Computed values

When intermetallic PdNiAl3 [P3m1] is calculated with revPBE, the calculated Eg is 0.0 eV.

We ran HSE06 on the (100) facet of AlNbO4 (aluminum niobium oxide) [P21] (9.7-Å-thick slab) and found that its calculated Eg is 4.0 eV.

When MgGeN2 [P3m1] is calculated with HSE06@PBE, the calculated Eg is 1.5 eV. Measurements on MgGeN2 (Pna21) find a band gap of 4.28 eV (film, optical transmittance).

When CsBiRe2O8 (cesium bismuth rhenium oxide) [P-3m1] is calculated with LDA, the calculated Eg is 0.0 eV.

We ran PBE+D3 on Te [C2] and found that its calculated Eg is 0.2 eV. In the lab, Te (P3221) shows a band gap of 0.33 eV.

When a w-BN(11-20) slab (6.4-Å-thick slab) is calculated with HSE06@PBE, the calculated Eg is 5.1 eV. When bulk BN (hexagonal, P63/mmc) is measured, the band gap is 5.9 eV (direct).

When the (010) facet of Ta2O5 (tantalum oxide) [Pmmn] (19.5-Å-thick slab) is calculated with HSE06@PBE, the calculated Eg is 2.9 eV. When bulk Ta2O5 (phase not stated) is measured, the band gap is 3.9 eV.

We ran r2SCAN on Mn3Co3SO5 [P31m] (remark: not the ground state) and found that its calculated Eg is 0.0 eV.

When Zn4SnGeSi2N8 [P1] is calculated with PBE, the calculated Eg is 1.8 eV.

When the (11-20) surface of delta-WN [P-6m2] (5.7 Å film) is calculated with r2SCAN, the calculated Eg is 0.0 eV.

We ran MS2 on LaNi2P2 [I4/mmm] and found that its calculated Eg is 0.0 eV. As measured, LaNi2P2 (I4/mmm) has a band gap of 0 eV (metallic, no gap).

When Cd2ZnSSe2 [I-4m2] is calculated with PBE, the calculated Eg is 0.8 eV.